Computed values

LiTaO3 [Cmcm] by r²SCAN+rVV10 (remark: doubtful: it includes the strain energy of another functional's geometry) => E_f -2.78 eV/atom [experiment: LiTaO3 (rhombohedral, R3c): formation enthalpy -1416 kJ/mol (powder, 298 K, oxide melt solution calorimetry with thermochemical cycle)]
InGa₃Se₂S₂ [P3m1], ε_[1-100] = +3%, uniaxial by PBE+D3(BJ) => mean transverse normal strain -0.684 %
HfGeO4 [Cmmm] by GW (G₀W₀@LDA) => theoretical direct band gap 3.335 eV
GeSnSSe [R3m] by PBEsol => lattice parameter a 3.978 Å, c-axis lattice parameter 19.88 Å, crystal density 5.530 g/cm^3, mean NN distance 2.729 Å, shortest bond length from Ge to its first coordination sphere 2.704 Å, longest Ge–X distance (X = first-shell neighbor) 2.831 Å
inverse perovskite Sc₃InN, biaxially strained by -1.5% in the (001) plane by PBE => average volume per atom 17.4 A^3/atom [experiment: unstrained Sc3InN (Pm-3m): volume 17.60 Å³/atom (diffraction)]
WTiO₄ [Pmn2₁] by PET-MAD-S 1.6 (machine-learned potential) => lowest zone-centre optic mode frequency (negative when imaginary) 117.2 cm-1
NbV₃C₄ [Pm-3m] by rev-vdW-DF2 => DOS at EF 0.566 states/eV per atom
cubic titania [Fm-3m] by PBEsol => theoretical direct band gap 1.744 eV [experiment: TiO2 (anatase, I41/amd): smallest direct gap 3.98 eV (experiment quoted from earlier work)]
TiSi₂C₃ [P3m1] by PET-MAD-S 1.6 (machine-learned potential) => lowest zone-centre optic mode frequency (negative when imaginary) 92.70 cm-1
niobium(IV) telluride (NbTe₂), two-dimensional crystal by PBEsol => lowest zone-centre optic mode frequency (negative when imaginary) 92.74 cm-1
Ag₂AlGaTe₄ [I-4] by PBEsol => theoretical bandgap energy 0.65 eV
Mn₃FeGe₄ [R3] by MACE-MPA-0 (machine-learned potential) => K0 108 GPa
Ga₃Al₂As₅ [Imm2] by rSCAN => theoretical direct band gap 1.479 eV [experiment: Al0.40Ga0.60As (alloy, F-43m): band gap 1.92 eV (film, 296 K, band-edge photoluminescence peak energy, composition by AES)]
rutile tungsten(IV) oxide [P4₂/mnm] by PBEsol => lowest zone-centre optic mode frequency (negative when imaginary) 135.9 cm-1
ZrV2N3 [P-3m1] by optB88-vdW => theoretical bandgap energy 0.00 eV
L10 PdFe by EAM (force field) (remark: without LO-TO splitting) => highest-frequency Γ mode without LO–TO splitting 243 cm-1
Hf3TiO8 [Pm-3m] by PBE => theoretical direct band gap 1.609 eV
D022-TiGa₃, biaxially strained by +1.6% in the (100) plane by PBE => mean density of states in a window of roughly ±0.2 eV centred on EF 0.347 states/eV per atom, mean magnitude of the group velocity on the Fermi surface 5.682 10⁵ m/s, E_strained − E_unstrained 4.671 meV/atom, half-trace of the in-plane stress tensor (compression negative) 2.682 GPa
Ga4Al4P7Sb [Pm] by PBE => hole conductivity effective mass (directional harmonic mean) 0.239 m₀
Cd₂OSe [R-3m] by PBEsol => average volume per atom 17.4 A^3/atom
CdI2-type MgBr2 [P-3m1], +1% biaxial strain in the (0001) plane by PBE+D3(BJ) (remark: doubtful) => double refraction (ne − no) -0.093
Ag2InSn [P3m1], +1.6% biaxial strain in the (0001) plane by PBEsol => strain component in the direction normal to (0001) -1.630 %
magnesium metagermanate (MgGeO₃) [Cm] by HSE06 => theoretical direct band gap 1.707 eV [experiment: MgGeO3 (Pbca): optical gap 5.68 eV (polycrystal, 295 K, diffuse reflectance)]
ScSi₂NbO₈ [I-4m2] by PBEsol => conduction-band effective mass 1.94 m₀